First-principles data

half-Heusler TiPtSn; PET-OMAD-S (machine-learned potential); bulk modulus: 143 GPa
TaCoNiAl (P4mm, #99); r2SCAN; bulk modulus: 210 GPa
NaCl-type CsH; PBEsol; bulk modulus: 10 GPa [expt.: bulk modulus = 8 GPa (NaCl structure)]
TaWTiRu (F4̄3m, #216), on the lattice of TaWMoRu; r2SCAN; bulk modulus: 236 GPa
ordered Na₀.₅Li₀.₅CoO₂ (R3̄m, #166), 1 + 1 superlattice; PBEsol; bulk modulus: 155 GPa
YAlN₂ (P3m1, #156); PBEsol; bulk modulus: 138 GPa
Lu₂VPO₈ (I4̄m2, #119); PBEsol; bulk modulus: 150 GPa
NbN (P6₃mc, #186); PBEsol; bulk modulus: 243 GPa [expt.: NbN (hexagonal epsilon, P63/mmc): bulk modulus = 373 GPa (ceramic, 300 K, ultrasonic measurements)]
AlNbO₄ (C2/c, #15); PET-OMAD-S (machine-learned potential); bulk modulus: 223 GPa
ordered Ge₀.₅Si₀.₅O₂ (Cmmm, #65); PBEsol; bulk modulus: 263 GPa
PdRh₃ (Pm3̄m, #221); PBEsol; bulk modulus: 272 GPa
AlB2-type YB2 (P6/mmm), at 12 GPa; PBEsol; bulk modulus: 215 GPa
LaVBN (P4/nmm, #129); PET-OMat-S (machine-learned potential); bulk modulus: 134 GPa
CdCS₃ (R3̄c, #167); PBEsol; bulk modulus: 54 GPa
B2 TaMo; PBEsol; bulk modulus: 248 GPa
ScAlIn₂ (P4/mmm, #123); PBEsol; bulk modulus: 73 GPa
Sc₂InN₃ (P3̄m1, #164); PBEsol; bulk modulus: 202 GPa
rock-salt HfN (Fm3̄m, #225); PBEsol; bulk modulus: 292 GPa [expt.: bulk modulus = 260 GPa]
VTaCN (P6̄m2, #187); PBEsol; bulk modulus: 276 GPa
InGaNSb (R3m, #160); MACE-MPA-0 (machine-learned potential); bulk modulus: 55 GPa
NbAs₂ (C2/m, #12); PET-OMAD-S (machine-learned potential); bulk modulus: 123 GPa
ordered Zr₀.₇₅Hf₀.₂₅N (Cmmm, #65); PET-OMat-S (machine-learned potential); bulk modulus: 239 GPa
BeZnSeTe (P3m1, #156); PBEsol; bulk modulus: 63 GPa
ordered ScAl₀.₅In₂.₅ (I4/mmm, #139); PBEsol; bulk modulus: 70 GPa
hexagonal diamond Si (P6₃/mmc, #194), +1.5% uniaxial strain along [11-20]; PBEsol; bulk modulus: 90 GPa [expt.: unstrained Si (diamond, Fd-3m): bulk modulus = 97.9 GPa (isothermal)]
MoRuCo₂ (P4/mmm, #123); PBEsol; bulk modulus: 302 GPa
ZrTaNb₂N₄ (P6̄m2, #187); r2SCAN; bulk modulus: 317 GPa
Ca₃SbCl₃ (Pm3̄m, #221); LDA; bulk modulus: 39 GPa
rock-salt ZrC, at 4 GPa; PET-OMAD-S (machine-learned potential); bulk modulus: 229 GPa [expt.: ZrC (Fm-3m) at ambient pressure: bulk modulus = 206 GPa (298 K)]
TaRhCo₂ (P4/mmm, #123); r2SCAN; bulk modulus: 274 GPa
NaCl-type SrS; PBEsol; bulk modulus: 53 GPa [expt.: bulk modulus = 58 GPa (powder)]
BaSr2Al3Ge3H3 (R3); PET-OMAD-S (machine-learned potential); bulk modulus: 49 GPa